Simulation summary

TaHf$_5$C$_6$ in C2/m, monoclinic by DFT-r2SCAN => calculated bandgap 0.00 eV
Al$_4$Fe$_3$Mn$_2$ in P-3m1, trigonal by DFT-r2SCAN => calculated bandgap 0.00 eV
alpha-ZnP2 in P43212 by GW (G₀W₀@HSE06) => calculated bandgap 2.44 eV; vs expt.: band gap 2.14 eV (300 K, indirect absorption edge)
beta-CuNa$_2$P$_2$O$_7$ by r2SCAN+U => calculated bandgap 2.61 eV